{"formula": "chalcopyrite cadmium silicon arsenide", "case": "shear strain of +4.5% between the [110] and [001] directions", "xc": "r2SCAN", "remark": "without LO-TO splitting", "highest optical phonon frequency at Γ [1/cm]": 389}
{"formula": "CaHg", "sg": "Cmcm", "xc": "MACE-MPA-0 (machine-learned potential)", "remark": "without LO-TO splitting", "highest optical phonon frequency at Γ [1/cm]": 148}
{"formula": "Hf₂NbS₁₂V₅", "sg": "P1, No. 1", "xc": "MACE-MPA-0 (machine-learned potential)", "remark": "without LO-TO splitting", "highest optical phonon frequency at Γ [1/cm]": 388}
{"formula": "2H-WSe2", "sg": "P63/mmc", "case": "+6.75% shear strain between [1-100] and [11-20]", "xc": "rev-vdW-DF2", "remark": "without LO-TO splitting", "highest optical phonon frequency at Γ [1/cm]": 299, "experimental value": "unstrained WSe2 (P63/mmc): highest zone-centre phonon 310 cm⁻¹ (resonant Raman scattering)"}
{"formula": "PdRh₂Zn₃", "sg": "P4/mmm, No. 123", "xc": "HSE06", "remark": "without LO-TO splitting", "highest optical phonon frequency at Γ [1/cm]": 222}
{"formula": "AgBiCd", "sg": "C2/m, No. 12", "case": "lattice fixed to that of AgZnBi", "xc": "r2SCAN", "remark": "without LO-TO splitting", "highest optical phonon frequency at Γ [1/cm]": 183}
{"formula": "Ni₂P₂Sc", "sg": "I4/mmm, No. 139", "xc": "PBEsol", "remark": "without LO-TO splitting", "highest optical phonon frequency at Γ [1/cm]": 498}
{"formula": "δ-AuSn", "xc": "HSE06", "remark": "without LO-TO splitting", "highest optical phonon frequency at Γ [1/cm]": 158}
{"formula": "As₂Ba₂Cd₂O", "sg": "I4/mmm, No. 139", "xc": "r2SCAN", "remark": "without LO-TO splitting", "highest optical phonon frequency at Γ [1/cm]": 316}
{"formula": "AuClRb₂", "sg": "Cmcm, No. 63", "xc": "PBEsol", "remark": "without LO-TO splitting", "highest optical phonon frequency at Γ [1/cm]": 148}
{"formula": "H₂In₂Sr", "sg": "P3̄m1, No. 164", "xc": "LDA", "remark": "without LO-TO splitting", "highest optical phonon frequency at Γ [1/cm]": 1214}
{"formula": "ZrSe", "sg": "P4/nmm", "xc": "PET-OMAD-S (machine-learned potential)", "remark": "without LO-TO splitting", "highest optical phonon frequency at Γ [1/cm]": 213}
{"formula": "Ba₂Cu₂SSeTe", "sg": "Cm, No. 8", "case": "+2% (001) biaxial strain, out-of-plane dimension fixed", "xc": "PET-MAD-S 1.6 (machine-learned potential)", "remark": "without LO-TO splitting", "highest optical phonon frequency at Γ [1/cm]": 247}
{"formula": "GaIn4As3P2", "sg": "R3m", "case": "at 2 GPa", "xc": "PBEsol", "remark": "without LO-TO splitting", "highest optical phonon frequency at Γ [1/cm]": 331}
{"formula": "NbCu2Ag", "sg": "P4/mmm", "xc": "HSE06", "remark": "without LO-TO splitting", "highest optical phonon frequency at Γ [1/cm]": 213}
{"formula": "Ba₃OSi", "sg": "Imma, No. 74", "case": "under 1.5 GPa pressure", "xc": "PBEsol", "remark": "without LO-TO splitting", "highest optical phonon frequency at Γ [1/cm]": 327}
{"formula": "LaAlWO6", "sg": "P312", "xc": "PET-OMAD-S+D3(BJ) (machine-learned potential)", "remark": "without LO-TO splitting", "highest optical phonon frequency at Γ [1/cm]": 799}
{"formula": "FeRhTa", "sg": "P6₃/mmc, No. 194", "xc": "PET-OMat-S (machine-learned potential)", "remark": "without LO-TO splitting", "highest optical phonon frequency at Γ [1/cm]": 272}
{"formula": "4H-zinc sulfide", "case": "under uniaxial strain of +2% in the [112̄0] direction", "xc": "PBEsol", "remark": "without LO-TO splitting", "highest optical phonon frequency at Γ [1/cm]": 335, "experimental value": "unstrained ZnS (F-43m): highest zone-centre phonon 277.5 cm⁻¹ (16 K, Raman scattering)"}
{"formula": "RbK2ScBr6", "sg": "R3", "xc": "r2SCAN", "remark": "without LO-TO splitting", "highest optical phonon frequency at Γ [1/cm]": 230}
{"formula": "LiS₂Y", "sg": "I4₁/amd, No. 141", "case": "ε_biax = -0.8% in the (001) plane", "xc": "r2SCAN", "remark": "without LO-TO splitting", "highest optical phonon frequency at Γ [1/cm]": 308}
{"formula": "cadmium silicon phosphide (CdSiP₂)", "sg": "Pna2₁, No. 33", "case": "lattice fixed to that of ZnSiP₂", "xc": "PET-MAD-S 1.6 (machine-learned potential)", "remark": "without LO-TO splitting", "highest optical phonon frequency at Γ [1/cm]": 574}
{"formula": "Co₃RuY₂", "sg": "R3̄m, No. 166", "xc": "r2SCAN", "remark": "without LO-TO splitting", "highest optical phonon frequency at Γ [1/cm]": 260}
{"formula": "Nb₃Rh", "sg": "Fm3̄m, No. 225", "xc": "vdW-DF-cx", "remark": "without LO-TO splitting", "highest optical phonon frequency at Γ [1/cm]": 232}
{"formula": "AlB2N3", "sg": "I-4m2", "case": "-0.5% biaxial strain in the (001) plane", "xc": "r2SCAN", "remark": "without LO-TO splitting", "highest optical phonon frequency at Γ [1/cm]": 1136}
{"formula": "Au₂LuO₆Sc", "sg": "P2/m, No. 10", "case": "+4.5% (100) biaxial strain, out-of-plane dimension fixed", "xc": "r2SCAN", "remark": "without LO-TO splitting", "highest optical phonon frequency at Γ [1/cm]": 695}
{"formula": "Cd₃O₄Zn", "sg": "P4̄3m, No. 215", "case": "+1% (110) biaxial strain, out-of-plane dimension fixed", "xc": "MACE-MPA-0+D3(BJ) (machine-learned potential)", "remark": "without LO-TO splitting", "highest optical phonon frequency at Γ [1/cm]": 473}
{"formula": "HfO₄Sn", "sg": "Cmmm, No. 65", "case": "under 3 GPa pressure", "xc": "r2SCAN", "remark": "without LO-TO splitting", "highest optical phonon frequency at Γ [1/cm]": 801}
{"formula": "AlAsGa₂P₂", "sg": "I4̄m2, No. 119", "case": "under 4 GPa pressure", "xc": "r2SCAN", "remark": "without LO-TO splitting", "highest optical phonon frequency at Γ [1/cm]": 459}
{"formula": "AgCuAl2", "sg": "R3m", "xc": "PBEsol", "remark": "without LO-TO splitting", "highest optical phonon frequency at Γ [1/cm]": 296}
{"formula": "TiRu2Ge", "sg": "Fm-3m", "xc": "r2SCAN", "remark": "without LO-TO splitting", "highest optical phonon frequency at Γ [1/cm]": 254}
{"formula": "TiIrPtCo", "sg": "Pmmm", "xc": "r2SCAN", "remark": "without LO-TO splitting", "highest optical phonon frequency at Γ [1/cm]": 246}